According to rMS-RPBEl, ZrTaFeAl3 (R3m) has an average volume per atom of 15.9 Å^3/atom. According to r2SCAN+D4, bismuth selenide chloride (#186) has a calculated minimum direct band gap of 1.655 eV. According to HSE06+D3(BJ), POF (P21) has an average volume per atom of 16.1 Å^3/atom. At the DFT-LDA level, BCl (#137) (at 2 GPa) shows an average volume per atom of 17.3 Å^3/atom. In the lab, BCl (P42/nmc) at ambient pressure shows a volume of 22.29 Å³/atom (diffraction). According to HSE, BaO₃Pd (#182) has a calculated minimum direct band gap of 3.544 eV and a mh* (harmonic average over directions) of 2.204 m_e. At the GGA-PBEsol level, smithsonite (ZnCO3) (R-3c) (at 3 GPa) shows an average volume per atom of 9.1 Å^3/atom. When ZnCO3 (R-3c) at ambient pressure is measured, the volume is 9.39 Å³/atom (diffraction). According to r2SCAN-L, Ga₂Li₂S₂SeTe (#5) has an average volume per atom of 22.7 Å^3/atom. According to HSE, Co₂RuSi₂ (#139) (+1% biaxial strain in the (001) plane) has a D(E) averaged from about 0.2 eV below to about 0.2 eV above EF of 0.558 states/eV per atom, an E_strain of 1.914 meV per atom and a direction-averaged in-plane stress σip (positive for tension) of 2.503 GPa.